First-principles data

1. Zr2OsPtSb2 (zirconium osmium platinum antimonide) (P-4m2): HSE06 calculated minimum direct energy gap 1.95 eV
2. LiMgN (P4/nmm): HSE06 calculated minimum direct energy gap 3.52 eV [measured: LiMgN (alloy, Fm-3m): band gap = 3.2 eV (photoacoustic spectroscopy)]
3. K4ZnO2S (Cmmm): HSE06 calculated minimum direct energy gap 3.08 eV
4. Mg5TaO3N3 (P1): r2SCAN calculated minimum direct energy gap 1.68 eV, calculated SOC-corrected band gap 1.59 eV
5. SiAsH (P21/m): HSE06+D3 calculated minimum direct energy gap 1.72 eV, density 3.27 g/cc, formation energy ΔE_cp relative to the most competing phases 96 meV per atom
6. ilmenite-type sodium niobate: HSE06 calculated minimum direct energy gap 5.66 eV [measured: NaNbO3 (Pbcm): smallest direct gap = 4.45 eV (295 K, spectroscopic ellipsometry)]
7. CsGe4(SeH)3Se7 (R3): r2SCAN+rVV10 calculated minimum direct energy gap 2.17 eV
8. bismuth scandate (R3c): HSE06 calculated minimum direct energy gap 4.36 eV